DFT results

Calculations on Sr₂ScNbO₆ in No. 123 with GGA-PBE yield a formation energy of -3.07 eV per atom. With GGA-PBEsol, we obtain for MnFeNi2 in Imm2 (+1% biaxial strain in the (001) plane) a volume of 10.7 Å³ per atom. With GGA-PBE, we obtain for KNaH4N2 in Pm (at 1.5 GPa) a hole mass (harmonic mean over directions) of 1.233 m_e. With GGA-PBEsol, we obtain for LaScO₃ in No. 194 (uniaxial [0001] strain of +1%) a calculated band gap of 3.21 eV. Experiment gives unstrained LaScO3 (Pnma) a band gap of 6.0 eV (onset of optical conductivity). Calculations on Pd2NCl in P-4m2 with GGA-PBEsol yield a lowest optical phonon at the zone centre (negative if imaginary) of 114.8 cm⁻¹. Calculations on 1T-NbSe2 in P-3m1 (-2% biaxial strain in the (0001) plane) with PBE+D3(BJ) yield a lowest optical phonon at the zone centre (negative if imaginary) of 151.3 cm⁻¹. With GGA-PBEsol, we obtain for PbHgS2 in P3m1 a hole mass (harmonic mean over directions) of 0.700 m_e. With GGA-PBE, we obtain for SnGeSi in No. 156 (uniaxial [0001] strain of +1.2%) a volume of 26.8 Å³ per atom. Calculations on YSc₂InN₄ in No. 119 with GGA-PBEsol (remark: without LO-TO splitting) yield a highest zone-center phonon frequency of 509 cm⁻¹. With GFN1-xTB (tight binding), we obtain for InBi3Te3 in R3m (+1% biaxial strain in the (0001) plane) a volume of 30.6 Å³ per atom. With r²SCAN, we obtain for WMoPt₂ in No. 6 (uniaxial [001] strain of +1.5%) a lattice constant a of 5.603 Å, a lattice constant b of 4.475 Å, a lattice constant c of 5.691 Å, a density of 18.03 g/cm³, a mean distance to the nearest neighbour of 2.740 Å and a shortest distance from W to its first shell of neighbours of 2.706 Å. With PBE0@PBE, we obtain for Al₂PAs in No. 160 (+1% (0001) biaxial strain) a calculated band gap of 2.75 eV.